| crystal | symmetry | case | theory | result | experiment |
|---|---|---|---|---|---|
| In2Ga3P4As | Imm2 | (010) plane strained biaxially by -1.6% | PBE | lattice constant a 3.984 Å; lattice constant b 4.089 Å; lattice constant c 28.31 Å; density 4.592 g/cm³; mean distance to the nearest neighbour 2.442 Å; shortest distance from In to its first shell of neighbours 2.523 Å | - |
| Ca3Hg2 | P4/mbm | (110) plane strained biaxially by +0.75% | PBE | lattice constant a 8.547 Å; lattice constant c 4.263 Å; density 5.561 g/cm³; mean distance to the nearest neighbour 3.257 Å; shortest distance from Hg to its first shell of neighbours 3.233 Å; longest distance from Hg to its first shell of neighbours 3.410 Å | unstrained Ca3Hg2 (U3Si2 type, P4/mbm): a = 8.476, c = 4.197 Å |
| ThLa | Pm-3m | - | r2SCAN | lattice constant a 4.090 Å; density 9.002 g/cm³; mean distance to the nearest neighbour 3.542 Å | - |
| rhombohedral BaTiO3 | - | - | PBEsol | lattice constant a 5.649 Å; lattice constant c 6.945 Å; density 6.052 g/cm³; mean distance to the nearest neighbour 2.058 Å; shortest distance from Ti to another atom 1.881 Å | a = 5.654, c = 6.954 Å (diffraction); BaTiO3 (phase not stated): density = 5.9873 g/cm³ (powder, X-ray density, calcined at 900 C, X-ray diffraction) |
| Dy3Co9Al3Si2 | P-62m | - | PBE | lattice constant a 9.354 Å; lattice constant c 3.136 Å | - |
| VAg3 | Pm-3m | -1% uniaxial deformation along [111] | PBE | lattice constant a 4.129 Å; density 8.837 g/cm³; mean distance to the nearest neighbour 2.907 Å; shortest distance from Ag to its first shell of neighbours 2.907 Å; longest distance from Ag to its first shell of neighbours 2.932 Å; mean transverse strain 0.300 % | - |
| Pt2Si | I4/mmm | - | PBE | lattice constant a 3.968 Å; lattice constant c 6.018 Å; density 14.66 g/cm³; mean distance to the nearest neighbour 2.490 Å; shortest distance from Si to its first shell of neighbours 2.490 Å; longest distance from Si to its first shell of neighbours 2.490 Å | a = 3.933, c = 5.91 Å, density = 15.196 g/cm³ (α, ZrH2 type, at 34 at.% Si, X-ray density) |
| Ag3Cu3Sn2 | Pmm2 | under an applied pressure of 2.5 GPa | PBEsol | lattice constant a 4.452 Å; lattice constant b 5.750 Å; lattice constant c 4.938 Å; density 9.872 g/cm³; mean distance to the nearest neighbour 2.737 Å; shortest distance from Ag to its first shell of neighbours 2.741 Å | - |
| Mg3ZnO4 | Pm-3m | - | PBE | lattice constant a 4.273 Å; density 4.306 g/cm³; mean distance to the nearest neighbour 2.136 Å; shortest distance from Zn to its first shell of neighbours 2.136 Å; longest distance from Zn to its first shell of neighbours 2.136 Å | - |
| In2SeS | Pm | Pm-ordered, unlike-pair fraction 50% | PBE+D3(BJ) | lattice constant a 6.851 Å; lattice constant b 3.959 Å; lattice constant c 16.53 Å; density 5.093 g/cm³; mean distance to the nearest neighbour 2.583 Å; β of the conventional cell 97.66 ° | - |
| Y2Pd2Pb | P4/mbm | -0.5% uniaxial deformation along [001] | r2SCAN | lattice constant a 7.797 Å; lattice constant c 3.695 Å; density 8.839 g/cm³; mean distance to the nearest neighbour 2.873 Å; shortest distance from Pd to its first shell of neighbours 2.748 Å; longest distance from Pd to its first shell of neighbours 3.084 Å | unstrained Y2Pd2Pb (P4/mbm): a = 7.726, c = 3.678 Å (diffraction) |
| Ag3Zn3CdSn | Pmm2 | +0.8% biaxial strain in the (100) plane | PBEsol | lattice constant a 3.057 Å; lattice constant b 8.569 Å; lattice constant c 5.457 Å; density 8.721 g/cm³; mean distance to the nearest neighbour 2.737 Å; shortest distance from Sn to its first shell of neighbours 3.022 Å | - |
| TaSbO5 | Cmcm | under an applied pressure of 6 GPa | PBE | lattice constant a 7.339 Å; lattice constant b 8.887 Å; lattice constant c 7.400 Å; density 5.267 g/cm³; mean distance to the nearest neighbour 1.878 Å; shortest distance from Sb to its first shell of neighbours 1.850 Å | - |
| Ga3TeSe2 | Cm | -1.2% biaxial strain in the (001) plane | PBE+D3(BJ) | lattice constant a 16.09 Å; lattice constant b 3.841 Å; lattice constant c 12.16 Å; density 5.304 g/cm³; mean distance to the nearest neighbour 2.484 Å; shortest distance from Ga to its first shell of neighbours 2.430 Å | - |
| NdFe4Ga8 | I4/mmm | - | PBE | lattice constant a 8.807 Å; lattice constant c 5.075 Å | - |
| GeBiSbTe4 | C2/m | (010) plane strained biaxially by -0.5% | r2SCAN | lattice constant a 26.59 Å; lattice constant b 4.322 Å; lattice constant c 7.488 Å; density 7.089 g/cm³; mean distance to the nearest neighbour 2.997 Å; shortest distance from Ge to its first shell of neighbours 2.934 Å | - |